First-principles data

Q: What does HISS give for Y3Sc3Al2N8 in #160 (uniaxial [1-100] strain of +0.75%)?
A: The theoretical lowest direct bandgap is 2.415 eV, the strain energy E_s is 0.585 meV atom⁻¹ and the applied uniaxial stress (σ > 0 for tension) is 2.124 GPa.

Q: What does HSE06 give for Ca2TeF2 in #164 (-1.5% (11-20) biaxial strain)?
A: The theoretical lowest direct bandgap is 2.477 eV, the strain energy E_s is 2.915 meV atom⁻¹ and the avg. in-plane stress (+ = tension) is -1.501 GPa.

Task: estimate the TASK result for Li2CdSiSe4 in #121.
Answer: theoretical lowest direct bandgap 3.381 eV

Task: estimate the HSE06 result for Lu2Cu2SrPbS6 in Amm2 (+1.5% uniaxial strain along [100], other dimensions held).
Answer: theoretical lowest direct bandgap 2.686 eV, harmonic mean of the directional hole effective masses 1.440 m0, strain energy E_s 1.624 meV atom⁻¹ and applied uniaxial stress (σ > 0 for tension) 1.594 GPa

Q: What does HSE06+D3 give for spinel MgIn2Se4?
A: The theoretical lowest direct bandgap is 1.921 eV and the relative total energy (R-3m phase taken as zero) is 26.74 meV atom⁻¹.

Task: estimate the rMS-RPBEl result for CdIn2SiO6 in #146 (uniaxial [0001] strain of +4.5%).
Answer: theoretical lowest direct bandgap 1.459 eV

Q: What does GW (G0W0@PBE) give for C7H3F2N in #11?
A: The theoretical lowest direct bandgap is 6.084 eV.

Task: estimate the PBEsol result for AgHgSI in #51 (+2.4% (001) biaxial strain) (remark: doubtful: it relaxed to a cell whose proportions differ from the given one's by over 8%).
Answer: theoretical lowest direct bandgap 1.345 eV

Q: What does HSE06 give for Mg3Zn3S4Se2 in #156 (+2% strain along the [1-100] axis, no transverse cell relaxation)?
A: The theoretical lowest direct bandgap is 2.956 eV, the harmonic mean of the directional hole effective masses is 0.516 m0, the strain energy E_s is 2.441 meV atom⁻¹ and the applied uniaxial stress (σ > 0 for tension) is 1.854 GPa.

Task: estimate the PBEsol+D3(BJ) result for LiCd2GaS4 in I-4 (+1.5% biaxial strain in the (001) plane).
Answer: theoretical lowest direct bandgap 1.777 eV

Q: What does HSEsol give for CSe2 in Pa-3 (at 0.5 GPa)?
A: The theoretical lowest direct bandgap is 3.116 eV and the harmonic mean of the directional hole effective masses is 0.970 m0.

Q: What does r2SCAN0 give for CCl3F3Si in C2/m?
A: The theoretical lowest direct bandgap is 9.049 eV.

Q: What does r2SCANh give for GeAs4S7 in #164 (in the GeSb4S7 lattice)?
A: The theoretical lowest direct bandgap is 1.177 eV.

Task: estimate the HSE06 result for Cd2GeSiN4 in #121 (+1.5% (001) biaxial strain).
Answer: theoretical lowest direct bandgap 1.791 eV

Task: estimate the optB86b-vdW result for C23H12F3NO6S4 in #2 (at a pressure of 2 GPa).
Answer: theoretical lowest direct bandgap 0.770 eV

Q: What does TASK give for SnH2Br2 in #15?
A: The theoretical lowest direct bandgap is 5.035 eV.

Task: estimate the LDA result for naphthalene (C10H8) (at a pressure of 0.5 GPa).
Answer: theoretical lowest direct bandgap 3.096 eV
Experimentally, C10H8 (P21/c) at ambient pressure has a band gap of 5.0 eV (lower end of the quoted range of measured gaps).

Task: estimate the HSE06 result for Pb5S2SeTe2 in #107 (at a pressure of 4 GPa).
Answer: theoretical lowest direct bandgap 0.399 eV

Q: What does r2SCAN give for Al4BAs5 in #119?
A: The theoretical lowest direct bandgap is 1.205 eV.

Task: estimate the HSE06@PBE result for W3MoO12 in #25 (-0.5% (010) biaxial strain).
Answer: theoretical lowest direct bandgap 2.001 eV

Task: estimate the revM11 result for Te2Se in #186 (uniaxial [0001] strain of +1.5%).
Answer: theoretical lowest direct bandgap 4.474 eV

Q: What does HSE06 give for Ba2TlO3F in P4/nmm (on the lattice of Ba2InO3F)?
A: The theoretical lowest direct bandgap is 3.097 eV.

Q: What does evGW0@r2SCAN give for Cd4SSe3 in #25 (in the Hg4SSe3 lattice)?
A: The theoretical lowest direct bandgap is 1.563 eV.

Task: estimate the r2SCANh result for C4MnNO5 in #15.
Answer: theoretical lowest direct bandgap 3.371 eV

Q: What does DD-r2SCANH give for HgMoO4 in #13?
A: The theoretical lowest direct bandgap is 3.329 eV and the median optical excitation energy is 6.552 eV.

Task: estimate the HSE12s result for Ga2Al3BN6 in #146.
Answer: theoretical lowest direct bandgap 4.936 eV

Q: What does HSE06 give for In3AlP3As in #156 (-0.75% (0001) biaxial strain)?
A: The theoretical lowest direct bandgap is 1.403 eV, the harmonic mean of the directional hole effective masses is 0.233 m0, the strain energy E_s is 1.366 meV atom⁻¹ and the avg. in-plane stress (+ = tension) is -1.166 GPa.

Task: estimate the LDA result for wurtzite ZnS in P63mc.
Answer: theoretical lowest direct bandgap 2.220 eV
Measurements on it find a band gap of 3.91 eV (2H, 2 K, gap at Gamma).

Task: estimate the WC result for Sn3GeO8 in #71 (-2.4% (001) biaxial strain).
Answer: theoretical lowest direct bandgap 1.578 eV

Q: What does r2SCAN0 give for LaTlInBiSe4 in #10?
A: The theoretical lowest direct bandgap is 2.331 eV.

Task: estimate the revTPSS result for β-Y2NCl3 (uniaxial [010] strain of +2.4%).
Answer: theoretical lowest direct bandgap 2.626 eV

Task: estimate the GLLB-SC result for Se2S in P21 (-3.6% biaxial strain in the (001) plane).
Answer: theoretical lowest direct bandgap 2.577 eV